DFT results

r2SCAN run on hexagonal Mo3Ir [P-6m2] finished: calculated bandgap energy = 0.0 eV [measured: Mo3Ir (Pm-3n): band gap 0 eV (a metal, no gap)]